Simulation summary

Q: What does PBEsol ΔSCF, scaled to measurement give for the barium hafnium oxide Ba4HfO6 (R-3c, No. 167)?
A: The estimated energy of Ce³⁺'s lowest 4f-5d absorption is 2.24 eV.

Task: estimate the PBEsol ΔSCF, scaled to measurement result for the barium lanthanum aluminum oxide BaLaAlO4 (P2_12_12_1, No. 19).
Answer: estimated energy of Ce³⁺'s lowest 4f-5d absorption 3.21 eV